Calculated properties

Ni₂MnTe₃ (space group P6₃/mmc, hexagonal) | r2SCAN+rVV10 | E_f: -0.26 eV atom⁻¹
ScMg₁₅Cu₁₆As₁₆ (space group Pm, monoclinic), non-spin-polarized | r2SCAN | E_f: -0.44 eV atom⁻¹
Ba₃Al₃N₅ (space group P-1, triclinic) | r2SCAN | E_f: -1.17 eV atom⁻¹
SrWO4 (space group P4/nbm), no spin | r2SCAN | E_f: -2.84 eV atom⁻¹ [measured: SrWO4 (I41/a): formation enthalpy = -1639 kJ/mol (298 K, Barin's thermochemical tables)]